1. 4H-carborundum: HSE06 computed band gap 3.19 eV [measured: band gap = 3.3 eV (4H, indirect)]
2. tetragonal As₂S₂Te [I4₁md]: HSE06@PBE computed band gap 1.99 eV
3. trigonal CsAu₃O₂ [P3̄m1]: TPSS (remark: doubtful) electron effective mass m* 1.59 m_e
4. WS3 [P-421m]: LDA calculated density 4.728 g/cm³, mean nearest-neighbor separation 2.222 Å, unit-cell parameter a 9.167 Å, unit-cell parameter c 4.682 Å, mean distance between the S site and its first-shell neighbors 2.291 Å
5. cubic dirubidium sulfide, (001)-plane biaxial strain: -1%: MACE-MPA-0 (machine-learned potential) strain-induced change in total energy 0.918 meV per atom, average in-plane stress (σ_xx + σ_yy)/2 (tensile > 0) -0.375 GPa
6. orthorhombic KTlAl₂Cl₈ [Cmmm]: PBEsol lowest zone-center optical phonon frequency (negative if imaginary) -61.64 cm⁻¹
7. trigonal Sn₃S₄Se₂ [P3m1], (0001)-plane biaxial strain: +2.4%: PBE+D3(BJ) strain component in the direction normal to (0001) -2.584 %
8. ScVAs2 [R-3m], +1.6% biaxial strain in the (0001) plane: PBEsol D(E) averaged from about 0.2 eV below to about 0.2 eV above E_F 0.943 states/eV per atom, mean Fermi velocity ⟨v_F⟩ 2.138 10⁵ m/s, DOS spin polarization near E_F 74.56 %, largest single-site spin moment (m_max) 1.635 μ_B, strain-induced change in total energy 4.130 meV per atom, average in-plane stress (σ_xx + σ_yy)/2 (tensile > 0) 2.394 GPa
9. orthorhombic MgZn₂O₃ [Cmc2₁], (001)-plane biaxial strain: -1.5%: PBE+D3(BJ) electron effective mass m* 0.23 m_e
10. cubic YPt₃B [Pm3̄m]: r²SCAN D(E) averaged from about 0.2 eV below to about 0.2 eV above E_F 0.533 states/eV per atom
11. monoclinic La₃ScO₆ [Cm]: r²SCAN (remark: doubtful) electron effective mass m* 4.55 m_e
12. rhombohedral Sc₂GaAlO₆ [R3]: PBEsol electron effective mass m* 2.46 m_e
13. In₂Ga₂SSe₃, nanosheet, isotropic in-plane strain of +1.5%: PBEsol (remark: doubtful) E_vac − E_CBM 4.42 eV
14. trigonal Te [P3121]: PET-OMat-S (machine-learned potential) G_H 11.56 GPa, VRH-averaged elastic modulus E 29.95 GPa, elastic tensor component C11 32.35 GPa, elastic tensor component C12 15.34 GPa, elastic tensor component C13 20.60 GPa, elastic tensor component C33 49.28 GPa [measured: shear modulus = 16.7 GPa (A8), Young's modulus = 41 GPa, C11 = 33 GPa, C12 = 8.6 GPa (trigonal, single crystal, constant electric field), C13 = 24.9 GPa (trigonal, single crystal, 298 K), C33 = 72.2 GPa (single crystal, 295 K, sound velocity)]
15. Zr2AlC MAX phase [P63/mmc]: LDA (remark: doubtful: it includes the strain energy of another functional's geometry) formation energy per atom -0.72 eV atom⁻¹
16. cubic Mg₃Y₂As₄ [P4̄3m], +1.5% (001) biaxial strain, out-of-plane dimension fixed: PBE total (electronic + ionic) dielectric constant 12.4
17. wurtzite gallium monophosphide: WC elastic tensor component C33 185.7 GPa, elastic tensor component C44 40.31 GPa
18. WReSSe3 [P3m1]: PBE magnetization M 0.08 μ_B/atom
19. VSnSe₄, nanosheet: WC D(E) averaged from about 0.2 eV below to about 0.2 eV above E_F 0.469 states/eV per atom, DOS spin polarization near E_F 49.13 %, largest single-site spin moment (m_max) 0.812 μ_B
20. trigonal RhPt₂ [P3̄m1], (0001)-plane biaxial strain: +1.5%: PBE D(E) averaged from about 0.2 eV below to about 0.2 eV above E_F 1.907 states/eV per atom, mean Fermi velocity ⟨v_F⟩ 3.518 10⁵ m/s, strain-induced change in total energy 7.284 meV per atom, average in-plane stress (σ_xx + σ_yy)/2 (tensile > 0) 5.403 GPa
21. trigonal Cd₄SSe₂Te [P3m1]: r²SCAN unit-cell parameter a 4.373 Å, unit-cell parameter c 14.26 Å, calculated density 5.395 g/cm³, mean nearest-neighbor separation 2.642 Å, shortest center-to-vertex distance in the Te coordination polyhedron 2.773 Å, d_max from Te to its first coordination shell 2.836 Å
22. hexagonal InBiS₂ [P6̄m2], at p = 3 GPa: PBEsol unit-cell parameter a 3.673 Å, unit-cell parameter c 8.733 Å, calculated density 6.313 g/cm³, mean nearest-neighbor separation 2.635 Å, shortest center-to-vertex distance in the Bi coordination polyhedron 2.765 Å, d_max from Bi to its first coordination shell 2.765 Å
23. orthorhombic Ge₂SiN₄ [Imma], sheared by +3.6% between the [001] and [100] axes: PBEsol computed minimum direct band gap 2.245 eV
24. rhombohedral In₂GaAl₂P₅ [R3m]: r²SCAN+rVV10 computed band gap 1.52 eV
25. K4AgAuBi2 [C2/m], -0.5% biaxial strain in the (100) plane: LAK electron effective mass m* 0.23 m_e
26. rock-salt rubidium bromide [Fm3̄m], at p = 3 GPa: r²SCAN unit-cell parameter a 6.596 Å, calculated density 3.828 g/cm³, mean nearest-neighbor separation 3.298 Å, shortest center-to-vertex distance in the Br coordination polyhedron 3.298 Å, d_max from Br to its first coordination shell 3.298 Å, volume strain ε_V -13.64 % [measured: RbBr (Fm-3m) at ambient pressure: density = 3.349 g/cm³ (single crystal, 300 K); RbBr (NaCl structure, Fm-3m) at ambient pressure: a = 6.87 Å]
27. rhombohedral BePbSTe [R3m], under uniaxial strain of -2.4% in the [112̄0] direction: rev-vdW-DF2 V/N 23.0 Å³ per atom
28. cubic disodium peroxide [Pm3̄m]: r²SCAN+rVV10 D(E) averaged from about 0.4 eV below to about 0.4 eV above E_F 1.095 states/eV per atom
29. CuSnSb2 [R3m]: PET-OMat-S (machine-learned potential) elastic tensor component C44 10.68 GPa, Voigt-Reuss-Hill Poisson ratio ν_VRH 0.381, speed of sound (longitudinal, polycrystalline) 3.177 km s⁻¹, transverse acoustic velocity v_T in polycrystalline form 1.392 km s⁻¹, θ_D^el 150.1 K
30. tetragonal ScInN₂ [I4₁/amd]: PBEsol V/N 11.9 Å³ per atom
31. rhombohedral LaAlO3 [R-3c], +3% biaxial strain in the (11-20) plane: LDA (remark: without LO-TO splitting) maximum zone-center phonon frequency (no LO-TO splitting) 727 cm⁻¹
32. PbI2, sheet, +2% biaxial strain in its plane: PBE lowest zone-center optical phonon frequency (negative if imaginary) 48.64 cm⁻¹